{"compound": "HgZn3Se4", "space_group": "P3m1", "system": "(11-20) surface, 10.1 Å film", "method": "N12", "IP [eV]": 5.30}
{"compound": "PdTl2F6(110)", "space_group": "Fm-3m, no. 225", "system": "12.1 Å film", "method": "optPBE-vdW", "IP [eV]": 7.46}
{"compound": "Cs2CuAuCl6(100)", "space_group": "I4/mmm, no. 139", "system": "7.1 Å film", "method": "HSE06", "IP [eV]": 6.68}
{"compound": "PbSnSSe(10-10)", "space_group": "R-3m, no. 166", "system": "3.6 Å film", "method": "WC", "IP [eV]": 4.51}
{"compound": "strontium sulfite(010)", "space_group": "P21/m, no. 11", "system": "10.5 Å film", "method": "r²SCAN", "IP [eV]": 6.02}
{"compound": "bismuth selenobromide", "space_group": "P63mc, no. 186", "system": "two-dimensional (2D) nanosheet, 4 layers", "method": "HSE06+D3", "remark": "doubtful", "IP [eV]": 7.02}
{"compound": "LiBaP", "space_group": "P63/mmc", "system": "(11-20) surface, 6.7 Å film", "method": "HSE06", "IP [eV]": 3.35}
{"compound": "M-type gadolinium tantalate(010)", "space_group": "C2/c, no. 15", "system": "16.5 Å film", "method": "PBEsol", "IP [eV]": 7.03}
{"compound": "VTe2H", "space_group": "R3m, no. 160", "system": "two-dimensional (2D) nanosheet, 1 layer", "method": "HISS", "IP [eV]": 5.40}
{"compound": "strontium stannate(11-20)", "space_group": "R-3c, no. 167", "system": "8.6 Å film", "method": "PBEsol", "IP [eV]": 6.16, "observed": "SrSnO3 (Pnma): ionisation energy = 7.923 eV (film, 11 nm, in situ UPS)"}
{"compound": "Pt3TeS4Se", "system": "sheet", "method": "r²SCAN+rVV10", "remark": "doubtful", "IP [eV]": 5.71}
{"compound": "ordered HfS1.5Se0.5", "space_group": "P21/m, no. 11", "system": "two-dimensional (2D) nanosheet, 3 layers", "method": "rVV10", "IP [eV]": 6.12}